* La2Ti2O7 (Cmc21), +2% biaxial strain in the (001) plane: PET-MAD-S 1.6 (machine-learned potential) cell volume per atom 12.9 Å³/atom [measured: unstrained La2Ti2O7 (P21): volume 12.65 Å³/atom (diffraction)]
* CrTaC₂ (R-3m): GGA-PBE cell volume per atom 10.1 Å³/atom
* Co₃Ru₂PtSi₃ (Amm2): PET-OMat-S (machine-learned potential) cell volume per atom 13.2 Å³/atom
* Ba₃TaTi₂O₉ (P4/mmm): SevenNet-l3i5 (machine-learned potential) cell volume per atom 13.6 Å³/atom